Simulation summary

MACE-MPA-0 (machine-learned potential) predicts that Nb2TiHfSi4 [#47] has a lowest ω_opt(Γ) (< 0 if imaginary) of -97.49 cm^-1. HSE06+D3(BJ) predicts that C13H12N2O2 [#2] (at 1 GPa) (remark: doubtful: the cell isn't fully relaxed) has a lowest ω_opt(Γ) (< 0 if imaginary) of 51.42 cm^-1. DFT-PBEsol gives Sc2Sr3O6 [#139] a lowest ω_opt(Γ) (< 0 if imaginary) of 63.44 cm^-1, a mean high-frequency relative permittivity of 4.104, an orientationally averaged refractive index in the long-wavelength limit of 2.026 and a birefringence (n_e − n_o) of -0.014. Experimentally, unstrained LiIO3 (P63) has an electronic permittivity of 3.61 (in the basal plane, measured optical dielectric tensor). Experimentally, unstrained LiIO3 (hexagonal, P63) has a refractive index of 1.883 (at 633 nm). Experimentally, unstrained LiIO3 (α, P63) has a size of the birefringence of 0.15 (single crystal, approximate, no - ne). DFT-PBEsol predicts that α-LiIO3 (-1% [0001] uniaxial strain) has a lowest ω_opt(Γ) (< 0 if imaginary) of 114.7 cm^-1, a mean high-frequency relative permittivity of 4.121, an orientationally averaged refractive index in the long-wavelength limit of 2.030 and a birefringence (n_e − n_o) of -0.135. SevenNet-l3i5 (machine-learned potential) predicts that Ag4LuYO8 [#82] has a lowest ω_opt(Γ) (< 0 if imaginary) of 102.2 cm^-1. DFT (LDA) gives MgCdSeTe [#160] a lowest ω_opt(Γ) (< 0 if imaginary) of 39.55 cm^-1. PET-OMat-S (machine-learned potential) gives OsRbCsCl4Br2 [#119] a lowest ω_opt(Γ) (< 0 if imaginary) of 29.26 cm^-1. Stillinger-Weber (force field) predicts that Cd4ZnS4Se [R3m] has a lowest ω_opt(Γ) (< 0 if imaginary) of 51.88 cm^-1.